First-principles data

Q: What does PET-OMAD-S (machine-learned potential) give for SnCdSeTe (P3m1)?
A: The bulk modulus is 33 GPa.

Q: What does LDA give for ordered In0.5Ga0.25Al0.25As (R3m) (under uniaxial strain of -0.75% in the [0001] direction)?
A: The mean transverse strain is 0.175 %.

In experiments on MoP (P-6m2), the volume is 14.35 Å³/atom (diffraction).
Q: What does PET-OMAD-S (machine-learned potential) give for hexagonal MoP?
A: The volume is 14.1 Å³/atom.

Task: estimate the rVV10 result for WSe3 (Pm-3m).
Answer: density of states within about 0.2 eV of the Fermi level 0.764 states/eV per atom and mean Fermi velocity 5.534 10⁵ m/s